DFT results

Task: estimate the HSE06+D3(BJ) result for Ta2WVS8 in P3m1.
Answer: largest on-site spin moment 1.206 Bohr magnetons

Q: What does hybrid DFT (HSE06) give for the FeLiO3 (100) surface in Pnna (7.1 Å thick) (remark: not the ground state)?
A: The calculated band-gap energy is 0.91 eV.

Q: What does DFT (PBEsol) give for a sulfur substitutional on oxygen (site 8 of 8) in SiO2 in P1 (site fraction 1/40)?
A: The lattice parameter a is 4.917 Å, the b-axis lattice constant is 7.171 Å, the c is 7.123 Å, the average distance from the impurity site to the 2 nearest atoms is 2.110 Å and the relative change in volume per atom is 1.295 %.

Q: What does PET-MAD-S 1.6 (machine-learned potential) give for Y6C2N in C2/m?
A: The softest optical mode frequency at q = 0 (negative if unstable) is 98.96 1/cm.

Q: What does DFT (PBEsol) give for Ag substituting for Mg in MgYPd2 in P4/mmm (1 in 8)?
A: The DOS within ~0.4 eV of E_F is 0.405 states/eV per atom.

Task: estimate the DFT (r2SCAN) result for a zirconium substitutional on hafnium in WNb3HfC5 in R3m (site fraction 1/4) (remark: doubtful: the cells may differ in a second way, such as a distortion that only some of them made, so their differences needn't come from the stated change).
Answer: ΔE_sub 0.10 eV

Task: estimate the DFT (r2SCAN) result for Nb4O5 in P42/nmc.
Answer: lattice parameter a 6.662 Å, c 4.809 Å, ρ 7.027 g/cm³, mean nearest-neighbour (NN) spacing 2.095 Å and minimum atomic pair distance r_min 2.082 Å
In the lab, it shows a = 6.651, c = 4.814 Å (diffraction).

Q: What does HISS give for U3LaAs4 in Pm-3m (remark: doubtful: the cells may be in different spin or electronic states, so their differences needn't come from the stated change)?
A: The net magnetization is 0.94 Bohr magnetons per atom.

Q: What does DFT (r2SCAN) give for a molybdenum substitutional on iron in L21 AlFeCo2 (site fraction 1/8)?
A: The DOS within ~0.4 eV of E_F is 0.258 states/eV per atom, the spin polarisation near the Fermi level is 58.64 %, the total spin magnetic moment of the cell is 38 Bohr magnetons and the largest on-site spin moment is 2.935 Bohr magnetons.

Task: estimate the DFT (r2SCAN) result for a neutral aluminum vacancy (site 2 of 5) in Al7CuY2 in P4mm (pure-element reservoirs, 30-atom supercell).
Answer: formation energy 0.35 eV

Q: What does DFT (LDA) give for a nitrogen substitutional on carbon in Al2V3C in P4132 (site fraction 1/4)?
A: The DOS within ~0.4 eV of E_F is 0.559 states/eV per atom.

Task: estimate the r2SCAN+rVV10 result for a neutral copper antisite on the gallium site in Ga2Cu7Ca3 in C2/m (pure-element reservoirs, 36-atom supercell).
Answer: formation energy 0.58 eV